## Ti2V3O10 (space group Pmn21)
r2SCAN+U results
volume: 10.1 Å³ per atom

## K3BaBi4O12 (space group Im-3m)
r2SCAN+rVV10 results
volume: 14.9 Å³ per atom

## NaPO2F2 (space group C2/c)
r2SCAN+rVV10 results
volume: 13.0 Å³ per atom

## Ta5AlSb2 (space group I4/mcm)
r2SCAN+rVV10 results
volume: 18.0 Å³ per atom

## BaMgZnP2 (space group P3m1)
r2SCAN+rVV10 results
volume: 23.3 Å³ per atom

## V2O5 (space group C2/m)
r2SCAN+rVV10 results
volume: 12.5 Å³ per atom
experimental value: V2O5 (Pmmn): volume 12.65 Å³/atom (diffraction)

## Cr4Ga (space group R-3m)
r²SCAN results
volume: 13.2 Å³ per atom

## LaNiGe3 (space group I4mm)
r²SCAN results
volume: 18.8 Å³ per atom

## AgHg3 (space group Pm-3m)
r²SCAN results
volume: 21.9 Å³ per atom

## MgAl2SiAs4 (space group Cmcm)
r²SCAN results
volume: 24.2 Å³ per atom

## MoF4 (space group Fdd2)
r2SCAN+U results
volume: 14.2 Å³ per atom

## CsNiO2 (space group P622)
r2SCAN+U results
volume: 19.8 Å³ per atom

## YTe3 (space group Cmcm)
r2SCAN+rVV10 results
volume: 30.0 Å³ per atom

## Sr2AuSi3 (space group P6/mmm)
r²SCAN results
volume: 23.6 Å³ per atom

## La3SnO2 (space group I4/mmm)
r2SCAN+rVV10 results
volume: 23.5 Å³ per atom

## cinnabar HgTe (space group P3121)
r²SCAN results
volume: 32.7 Å³ per atom
experimental value: HgTe (F-43m): volume 33.85 Å³/atom (diffraction)